Simulation summary

Compound & Symmetry & Case & Functional & Remark & Result & experimental value \\
\hline
CN & #58 & uniaxially strained by +0.5% along [010] & HSE & without LO-TO splitting & highest zone-center phonon 1399 cm-1 & unstrained CN (Pbca): highest zone-centre phonon = 2340 cm⁻¹ (20 K, Raman spectroscopy) \\
TaAuAl & #189 & - & r²SCAN & - & volume 17 Å³/atom & - \\
Sc4HfAg & P4/mmm & - & LDA & - & calculated band gap 0.0 eV & - \\
AcAgOS & #129 & - & CAM-B3LYP & - & calculated band gap 4.9 eV & - \\
hR24-WB$_{3}$ & - & - & LDA & - & density of states within about 0.2 eV of the Fermi level 0.095 states/eV per atom & - \\
ordered MgSi$_{0.5}$Ge$_{0.5}$O$_{3}$ & #12 & - & MS0 & - & energy of mixing from MgSiO3 and MgGeO3 in the Cmcm structure 8.562 meV/atom & - \\
Mn$_{2}$WCo$_{3}$Pt$_{3}$Ni$_{3}$ & #2 & - & LDA & - & calculated band gap 0.0 eV & - \\
cubic pyrochlore Ca$_{2}$Ta$_{2}$O$_{7}$ & - & - & GAM & - & lowest optical phonon at the zone centre (negative if imaginary) -88.27 cm⁻¹; mean electronic relative permittivity 4.843; long-wavelength refractive index (mean over directions) 2.201; birefringence (extraordinary less ordinary index) 0.000 & - \\